Simulation summary

formula & space group & system & theory & remark & result & experiment \\
\hline
intermetallic Sc$_{3}$Ir$_{2}$Co & P-3m1 & Zr substituting for Sc (next to 1 Co and 7 Ir), 16.7% Zr & HSEsol & doubtful: the average over energy may be far from the value at the Fermi level itself, and can even change the other way & spin polarisation near the Fermi level 35.51 % & - \\
intermetallic LaGa$_{6}$ & P4/nbm & - & HSE12s & - & calculated band gap 0.00 eV & - \\
intermetallic Ag$_{6}$GaSn & P4/mmm & Pb substituting for Ag (next to 8 Ag and 4 Ga), 1 in 24 & r2SCAN meta-GGA & doubtful & density of states within about 0.4 eV of the Fermi level 0.293 states/eV per atom & - \\
D022 tantalum trialuminide & - & - & PET-OMAD-S (machine-learned potential) & - & volume 15.6 Å³ per atom & volume 15.75 Å³/atom (293 K, diffraction) \\
LaPtAs (lanthanum platinum arsenide) & I4$_{1}$md & (110)-oriented surface, 8.9 Å film & r2SCAN meta-GGA & doubtful: the gap is so narrow that the bands may be crossed or inverted & calculated smallest direct gap 0.226 eV & - \\
Ba6PtNi & P-31c & Pd substituting for Pt, 1 in 4 & r2SCAN+rVV10 & - & substitution energy 0.80 eV & - \\
Cu2CdGeSSe3 & Cm & (010) surface, 16.0 Å film & DFT (PBEsol) & - & surface energy 0.56 J/m² & - \\
Cs2ZnPo2 & C2/c & Ga substituting for Zn, 1 in 6 & optB88-vdW & doubtful: the moment doesn't fit the electron count, so bands are partly filled on this k-mesh & net spin moment of the cell 0.803 μB; largest spin moment on one atom 0.142 μB & - \\